First-principles data

With HSE06, we obtain for Hf5Ga4 (space group P63/mcm) a calculated bandgap energy of 0.00 eV.

Calculations on Mg3Y4Sn (space group R-3m) with LDA yield a calculated bandgap energy of 0.00 eV.

Calculations on Cd4MgHgBe2Te8 (space group Imm2) with PBE0 yield a calculated bandgap energy of 2.34 eV.

With HSE06, we obtain for Pt2In3 (space group P-3m1) (-1.5% [0001] uniaxial strain) a calculated bandgap energy of 0.00 eV.

Calculations on GeO2 (space group P6322) with LDA yield a calculated bandgap energy of 3.19 eV. When GeO2 (rutile, P42/mnm) is measured, the optical gap is 5.35 eV (direct-allowed transition).

With r2SCAN+rVV10, we obtain for Ni2B3 (space group P63/mmc) a calculated bandgap energy of 0.00 eV.

Calculations on Pb2HfSnO6 (space group P4/mmm) with r2SCAN yield a calculated bandgap energy of 2.97 eV.

With HSE06, we obtain for Nb2MoO8 (space group Cmm2) a calculated bandgap energy of 2.50 eV.

With HSE12s, we obtain for AuAg2Sn4 (space group C2/m) (+3% biaxial (001) strain at constant perpendicular cell length) a calculated bandgap energy of 0.00 eV.

Calculations on SrAuAs (space group P-6m2) (+2.4% biaxial (0001) strain at constant perpendicular cell length) with HSE06 yield a calculated bandgap energy of 0.00 eV.

Calculations on Zr3HfSe2Te6 (space group P2/m) (under biaxial strain of -1.2% in the (010) plane) with rev-vdW-DF2 yield a calculated bandgap energy of 0.00 eV.

Calculations on Ba2CaOsO6 (space group I4/m) with PBEsol (remark: not the ground state) yield a calculated bandgap energy of 0.00 eV.

With PBEsol+DMFT, we obtain for Ti2VTe4 (space group P-1) a calculated bandgap energy of 0.00 eV.

Calculations on BePb3S4 (space group R-3m) with HSE06 yield a calculated bandgap energy of 0.00 eV.

Calculations on CaAl2S4 (space group I422) (-1.6% [100] uniaxial strain) with HSE06 yield a calculated bandgap energy of 4.50 eV. In experiments on unstrained CaAl2S4 (Fddd), the band gap is 4.83 eV (single crystal, 13 K, optical absorption).

Calculations on Ti2TaMoC3 (space group P-1) (P-1 order with 80% unlike pairs) with r2SCAN yield a calculated bandgap energy of 0.00 eV.